{"compound": "Ga4C2SSe", "space_group": "#82", "method": "GGA-PBEsol", "remark": "doubtful: two programs disagree under PBEsol", "νH": 0.254}
{"compound": "Bi3Sr6IBr2", "space_group": "#12", "system": "biaxially strained by +4.5% in the (001) plane", "method": "GGA-PBEsol", "softest optical mode frequency at q = 0 (negative if unstable) [cm^-1]": 10.12}
{"compound": "IrAg2Cu3", "space_group": "P2/m", "method": "r²SCAN", "near-Fermi-level density of states (DOS, window half-width ≈ 0.2 eV) [states/eV per atom]": 0.572}
{"compound": "Li4RbCsAsP", "space_group": "#25", "method": "PBEsol+D3(BJ)", "remark": "without LO-TO splitting", "maximum zone-center phonon frequency (no LO-TO splitting) [cm^-1]": 479}
{"compound": "HgZnTe2", "space_group": "#156", "method": "GGA-PBEsol", "remark": "without LO-TO splitting", "maximum zone-center phonon frequency (no LO-TO splitting) [cm^-1]": 181}
{"compound": "GeSi2", "space_group": "#156", "system": "[0001] axis strained uniaxially by +1.2%", "method": "MS1", "atomic volume [Å³/atom]": 21.1}
{"compound": "Pd2CoCr", "space_group": "#123", "method": "MACE-MPA-0 (machine-learned potential)", "compression modulus [GPa]": 164}
{"compound": "ZnMgO2", "space_group": "#59", "system": "pressure: 8 GPa", "method": "M11", "theoretical minimum direct energy gap [eV]": 11.65, "lab value": "ZnMgO2 (alloy, P63mc): band gap 4.5 eV (film)"}
{"compound": "SnSi4Ge2C", "space_group": "#8", "system": "biaxially strained by -3% in the (001) plane", "method": "HISS", "average in-plane stress (tensile positive) [GPa]": -5.056}
{"compound": "Ga6N2SbAs3", "space_group": "#1", "method": "GGA-PBEsol", "ρ [g/cm³]": 5.769, "⟨dNN⟩ [Å]": 2.146, "a [Å]": 6.501, "b-axis length [Å]": 6.505, "c-axis lattice parameter [Å]": 6.568, "average distance between As and its 4 nearest neighbours [Å]": 2.446}
{"compound": "Ti3W2Ru", "space_group": "P4/mmm", "method": "r²SCAN", "near-Fermi-level density of states (DOS, window half-width ≈ 0.2 eV) [states/eV per atom]": 1.066, "orientationally averaged unscreened plasma frequency [eV]": 6.492, "unscreened plasma energy in the basal plane [eV]": 7.199, "c-axis unscreened plasma energy [eV]": 4.771, "product of resistivity and electron mean free path, averaged over directions [10⁻¹⁶ Ω m²]": 6.077, "basal-plane ρλ [10⁻¹⁶ Ω m²]": 4.858}
{"compound": "IrCuK2H6", "space_group": "#164", "method": "MACE-MPA-0+D3(BJ) (machine-learned potential)", "formation energy from the elements [eV per atom]": -0.33}
{"compound": "silver fluoroborate (AgBF4)", "space_group": "#63", "method": "GGA-PBEsol", "theoretical E_gap [eV]": 3.02}
{"compound": "AlGa3Sb4", "space_group": "#38", "method": "PET-MAD-S 1.6 (machine-learned potential)", "mean κ_lat (T = 300 K) [W/(m K)]": 37.66, "average lattice thermal conductivity of the isotopically pure crystal at room temperature [W/(m K)]": 38.37}
{"compound": "Pt4IrCo5Gd2", "space_group": "#71", "method": "GGA-PBEsol", "compression modulus [GPa]": 175}
{"compound": "ZrAl2O5", "space_group": "#63", "system": "biaxially strained by +1% in the (001) plane", "method": "evGW0@r2SCAN", "theoretical E_gap [eV]": 7.34}